DFT results

palladium sulfide (Pd₁₆S₇) (No. 217) was studied in r2SCAN meta-GGA, where its V/N equals 15.8 Å3/atom. In the lab, it shows a volume of 15.48 Å³/atom (diffraction).